| compound | space group | system | theory | remark | result | measured |
|---|---|---|---|---|---|---|
| MgZn3Te4 (magnesium zinc telluride) | P-43m | - | r²SCAN | - | E_form -0.68 eV atom⁻¹ | - |
| (10-1)-oriented Magnéli phase V5O9 surface | P-1 | - | r2SCAN+rVV10 | - | surface energy 1.35 J/m^2 | - |
| alpha-GeSe | - | - | HSE06+D3 | - | theoretical minimum direct band gap 1.41 eV; theoretical E_gap with SO coupling 1.35 eV; D_calc 5.42 g cm⁻³; E_compound − E_competing phases -42 meV atom⁻¹ | smallest direct gap = 1.21 eV (orthorhombic layered, 300 K, photoreflectance), band gap = 1.08 eV (indirect), density = 5.6 g/cm³ |
| Mn-Al compound MnAl3 | I4/mmm | (110) facet | r²SCAN | - | electron work function 4.35 eV | - |
| Sc-Mg-Ni compound Sc11Mg9Ni4 | Cmmm | - | r²SCAN | - | average volume per atom 20.7 Å^3/atom | - |
| (10-110)-oriented Ti5CN4 surface | R-3m | - | r²SCAN | - | r2SCAN-calculated energy of nondissociative adsorption of H2 -0.09 eV | - |
| Ga2SiS | I-42d | (211) surface | r²SCAN | - | surface energy 0.79 J/m^2 | - |
| BaZn2O3 (barium zinc oxide) | Immm | - | r²SCAN | - | Wulff shape elongation 1.04; flatness of the equilibrium crystal shape 1.21; dominant facet family's share of the equilibrium crystal shape (ECS) area 22 %; ⟨γ⟩_Wulff 0.91 J/m^2; formation energy ΔEf for a 5 nm crystallite -1.936 eV atom⁻¹; equilibrium morphology sphericity 0.962 | - |
| famatinite (Cu3SbS4) | - | - | r²SCAN | - | D_calc 4.72 g cm⁻³; E_compound − E_competing phases 15 meV atom⁻¹; cohesive energy Ec 3.57 eV atom⁻¹; Fermi-level density of states 0.12 per eV per atom | density = 4.52 g/cm³ (famatinite) |
| YZrNi2 | P21/m | (100) surface, no spin | r²SCAN | - | electron work function 3.19 eV | - |
| BaTl8 | I4/mmm | (101) surface | r2SCAN+rVV10 | - | electron work function 3.67 eV | - |
| BaPbTi2O6 (barium lead titanium oxide) | P4mm | - | HSE | with spin-orbit coupling | E_compound − E_competing phases 42 meV atom⁻¹ | - |
| Cu2BeSnTe4 | I-42m | - | HSE | - | theoretical minimum direct band gap 0.40 eV; theoretical E_gap with SO coupling 0.08 eV | - |
| MnPdTe4 | C2/m | - | r2SCAN+rVV10 | - | average volume per atom 25.5 Å^3/atom | - |
| (211)-oriented D03 TaW3 surface | - | - | r²SCAN | - | electron work function 4.18 eV | - |
| AsTe7S16 | R-3m | - | HSE06+D3 | - | total magnetic moment per atom 0.00 μ_B/atom | - |